trigonal Al6SbP2As3 (No. 157) by DFT-PBE -> longitudinal speed of sound in a polycrystal 6.016 km/s, transverse speed of sound in a polycrystal 3.447 km/s, elastic Debye temperature 397.2 K
alpha-Fe by PET-OMat-S (machine-learned potential) -> longitudinal speed of sound in a polycrystal 5.326 km/s, transverse speed of sound in a polycrystal 3.162 km/s, elastic Debye temperature 463.3 K [experiment: longitudinal speed of sound 5.95 km/s (polycrystal, 295 K), transverse speed of sound 3.24 km/s (α, 298 K), Debye temperature 453 K (calorimetric, fit to whole heat capacity curve)]
zinc blende CdSe by DFT-PBEsol -> longitudinal speed of sound in a polycrystal 3.590 km/s, transverse speed of sound in a polycrystal 1.651 km/s, elastic Debye temperature 181.8 K [experiment: CdSe (P63mc): longitudinal speed of sound 3.68 km/s (polycrystal, 295 K, ultrasonic pulse-echo), transverse speed of sound 1.54 km/s (single crystal, 300 K, piezoelectrically active shear mode), Debye temperature 181.7 K (at 0 K)]
InN (F-43m) by revPBE (remark: doubtful) -> longitudinal speed of sound in a polycrystal 5.140 km/s, transverse speed of sound in a polycrystal 2.662 km/s, elastic Debye temperature 346.8 K [experiment: InN (wurtzite, P63mc): Debye temperature 660 K (calorimetric, calorimetry)]
cubic BAs (F-43m) by DFT-PBEsol -> longitudinal speed of sound in a polycrystal 7.730 km/s, transverse speed of sound in a polycrystal 4.953 km/s, elastic Debye temperature 677.7 K [experiment: Debye temperature 800 K (zincblende)]
orthorhombic ordered Mg0.25Cd0.25Zn0.5O (No. 38) by DFT-r2SCAN -> longitudinal speed of sound in a polycrystal 5.511 km/s, transverse speed of sound in a polycrystal 2.361 km/s, elastic Debye temperature 334.3 K
orthorhombic ordered K0.5Na0.5Al0.5Ga0.5Te2 (No. 23) by DFT-PBEsol -> longitudinal speed of sound in a polycrystal 2.934 km/s, transverse speed of sound in a polycrystal 1.674 km/s, elastic Debye temperature 179.3 K
cubic ZnO (No. 216) by WC -> longitudinal speed of sound in a polycrystal 5.938 km/s, transverse speed of sound in a polycrystal 2.568 km/s, elastic Debye temperature 379.0 K [experiment: ZnO (P63mc): longitudinal speed of sound 6.4 km/s (300 K); ZnO (wurtzite, P63mc): transverse speed of sound 2945 m/s, Debye temperature 400 K (300 K)]
zinc blende GaAs (No. 216) by DFT-PBEsol -> longitudinal speed of sound in a polycrystal 4.933 km/s, transverse speed of sound in a polycrystal 2.832 km/s, elastic Debye temperature 329.2 K [experiment: longitudinal speed of sound 5.24 km/s, transverse speed of sound 3.35 km/s (single crystal, 300 K, piezoelectrically active shear mode), Debye temperature 344 K (cubic)]
Al6PSb2As3 (Pm) by PET-OMat-S (machine-learned potential) -> longitudinal speed of sound in a polycrystal 5.445 km/s, transverse speed of sound in a polycrystal 3.090 km/s, elastic Debye temperature 349.0 K
orthorhombic Al4BSb2As3 (No. 44) by SevenNet-0 (machine-learned potential) -> longitudinal speed of sound in a polycrystal 5.115 km/s, transverse speed of sound in a polycrystal 2.616 km/s, elastic Debye temperature 305.3 K
tetragonal ordered Al0.25In0.25Ga0.5Sb (No. 111) by DFT-PBEsol -> longitudinal speed of sound in a polycrystal 3.968 km/s, transverse speed of sound in a polycrystal 2.211 km/s, elastic Debye temperature 235.4 K